HSE predicts that LiZn$_2$GaS$_4$ [I$\bar{4}$2m, no. 121] has a calculated minimum vertical band gap of 3.712 eV.
GGA-PBEsol gives Li2SnTe3 [Cc] an electron effective mass m* of 0.47 m0.
MACE-MPA-0 (machine-learned potential) predicts that IrPb$_2$ [Fm$\bar{3}$m, no. 225] has a mean atomic volume of 25 Å³/atom.
DFT-LDA predicts that RuFe2Al3 [P4/mmm] has a density of states N(E) averaged over approximately E$_F$ ± 0.2 eV of 1.003 states/eV per atom, a spin polarization near E$_F$ of -37.61 % and a largest atomic spin magnetic moment of 0.633 μ_B.
GGA-PBEsol predicts that Ir2CoNiAl4 [P4mm] has a magnetic moment per atom of 0.1 μ_B/atom.
PET-OMat-S (machine-learned potential) gives RuIr$_4$Si$_5$ [Cmmm, no. 65] (remark: without LO-TO splitting) a highest-frequency Γ mode without LO–TO splitting of 292 cm^-1.
revM11 predicts that α-SrAl$_2$O$_4$ has a calculated minimum vertical band gap of 11.51 eV and a median photon energy of the optical transitions of 19.23 eV. Experiment gives it an optical gap of 6.5 eV (onset of fundamental absorption in VUV spectra).
PET-OMat-S (machine-learned potential) gives CsVI$_6$ [F$\bar{4}$3m, no. 216] a minimum optical phonon frequency ω$_{min}$ at the Γ point (imaginary modes negative) of 13.72 cm^-1.
PBEsol+D3(BJ) gives C$_5$H$_5$FIN [P2$_1$/m, no. 11] (remark: doubtful) an electron effective mass m* of 2.38 m0.
MACE-MPA-0 (machine-learned potential) gives Ag$_3$BiSe$_4$ [Fmm2, no. 42] a mean atomic volume of 29 Å³/atom.
MACE-MPA-0 (machine-learned potential) gives V$_5$CoGe$_2$ [P$\bar{4}$m2, no. 115] a minimum optical phonon frequency ω$_{min}$ at the Γ point (imaginary modes negative) of 114.0 cm^-1.
GGA-PBEsol gives Ti$_2$MnRu$_3$ [P4/mmm, no. 123] (on the lattice of V2MnRu3) a calculated bandgap energy of 0.0 eV.
vdW-DF2 gives fluorite TiO$_2$ a VRH Poisson's ratio of 0.349. Experimentally, TiO2 (P42/mnm) has a Poisson's ratio of 0.28 (296 K, purity 99.6%, sample density 4.01 g/cm3).
rVV10 predicts that C$_{10}$H$_6$Cl$_2$AgI$_4$N$_2$ [P$\bar{1}$, no. 2] (on the lattice of C10H6Cl2CuI4N2) has a density of states N(E) averaged over approximately E$_F$ ± 0.4 eV of 0.124 states/eV per atom.
HSE predicts that BaSrZr$_2$O$_6$ [R3m, no. 160] has a calculated bandgap energy of 4.9 eV.
MACE-MPA-0 (machine-learned potential) predicts that Sc$_3$GaO [Pmmm, no. 47] has a minimum optical phonon frequency ω$_{min}$ at the Γ point (imaginary modes negative) of 106.7 cm^-1.